Crystal; Symmetry; Theory; Volume [Å³ per atom]; measured
Ti3Ga; Pmmn; CHGNet 0.3.0 (machine-learned potential); 16.4; Ti3Ga (P63/mmc): volume = 16.54 Å³/atom (diffraction)